r2SCAN meta-GGA run on orthorhombic BeCd3Se2Te2 (space group Fmm2) finished: formation energy = -0.64 eV per atom
HSE06 hybrid DFT run on tetragonal Au2GaInTe4 (space group I-42m) finished: formation energy = -0.32 eV per atom
PBEsol+D3 run on monoclinic Au2HgS3SeSi (space group Cm) finished: formation energy = -0.24 eV per atom
r²SCAN+SOC run on trigonal LaSb2Zn2Zr (space group P-3m1) finished: formation energy = -0.50 eV per atom
DFT-LDA run on orthorhombic AuCuRuV (space group Pmmm) (remark: doubtful: it includes the strain energy of another functional's geometry) finished: formation energy = 0.05 eV per atom
DFT-LDA run on rhombohedral AlBiO3 (space group R-3) finished: formation energy = -2.43 eV per atom
PET-OMat-S (machine-learned potential) run on orthorhombic Ni2Sc2Si (space group Immm) finished: formation energy = -0.71 eV per atom
PET-MAD-S 1.6 (machine-learned potential) run on tetragonal Ba2In (space group I4/mcm) finished: formation energy = -0.38 eV per atom
r²SCAN+rVV10 run on rhombohedral BiGe2NbO6 (space group R3) finished: formation energy = -1.70 eV per atom
GGA-PBEsol run on orthorhombic CrRu5 (space group Cmmm) finished: formation energy = 0.12 eV per atom
r²SCAN+D3(BJ) run on monoclinic Al2N5Sc2Y (space group Cm) (remark: doubtful: it includes the strain energy of another functional's geometry) finished: formation energy = -1.73 eV per atom
GGA-PBEsol run on tetragonal Sb2Ti5W (space group P-4m2) finished: formation energy = -0.35 eV per atom
GGA-PBEsol run on hexagonal BaCu4Sr (space group P6/mmm) finished: formation energy = 0.02 eV per atom
vdW-DF2 run on EuCuGe3 (space group I4mm) finished: formation energy = -0.25 eV per atom
r²SCAN+rVV10 run on orthorhombic BiIn2O8P (space group Immm) finished: formation energy = -1.55 eV per atom
HSE06 hybrid DFT run on CaLaAu4 (space group Imm2) finished: formation energy = -0.75 eV per atom
PET-OMAD-S (machine-learned potential) run on tetragonal CHfNNb (space group P4/mmm) finished: formation energy = -1.27 eV per atom
BEEF-vdW run on ZrTi2Te6 (space group P-31m) finished: formation energy = -0.73 eV per atom
BEEF-vdW run on monoclinic Br2HgI2Ti2 (space group C2/m) (remark: doubtful: it relaxed to a cell whose proportions differ from the given one's by over 8%) finished: formation energy = -0.91 eV per atom
MS-B86bl run on tetragonal InPd7 (space group I4/mmm) finished: formation energy = -0.23 eV per atom
optB88-vdW run on orthorhombic Bi2S2Se (space group Immm) finished: formation energy = -0.41 eV per atom
HSE06 hybrid DFT run on rhombohedral O3V (space group R-3m) (remark: doubtful: it includes the strain energy of another functional's geometry) finished: formation energy = -1.51 eV per atom
r2SCAN meta-GGA run on trigonal As3GaIn3P (space group P3m1) finished: formation energy = -0.38 eV per atom
PET-OMAD-S (machine-learned potential) run on trigonal Au2BaLaZn2 (space group P-3m1) finished: formation energy = -0.57 eV per atom
GGA-PBEsol run on monoclinic AlS2Sb3Se4 (space group Cm) finished: formation energy = -0.29 eV per atom
DFT-LDA run on cubic KNa2Sb (space group Fm-3m) finished: formation energy = -0.49 eV per atom
r2SCAN meta-GGA run on tetragonal Al4Pb (space group I4/m) finished: formation energy = 0.28 eV per atom
vdW-DF3-opt2 run on orthorhombic Cd4HgTe5 (space group Imm2) (remark: doubtful: it includes the strain energy of another functional's geometry) finished: formation energy = -0.31 eV per atom
r²SCAN+rVV10 run on triclinic Cd2Hg2MgO5 (space group P1) finished: formation energy = -1.15 eV per atom
PET-MAD-S 1.6 (machine-learned potential) run on tetragonal Al2AsSb (space group I-42d) finished: formation energy = -0.41 eV per atom
revTPSS run on CaLaSe2 (space group P4/mmm) finished: formation energy = -2.07 eV per atom
PET-OMAD-S (machine-learned potential) run on orthorhombic InPd3 (space group Pmm2) finished: formation energy = -0.37 eV per atom; vs lab value: InPd3 (I4/mmm): formation enthalpy = -212.6 kJ/mol (powder, 320 K, liquid-tin solution calorimetry)